DFT results

Formula, Symmetry, Functional, Result, measured
Li5CuO3, #10, r2SCANh, formation energy -1.68 eV/atom, -
BaAgP, #194, HSE06, volume 26.2 Å³/atom, volume = 25.76 Å³/atom (diffraction)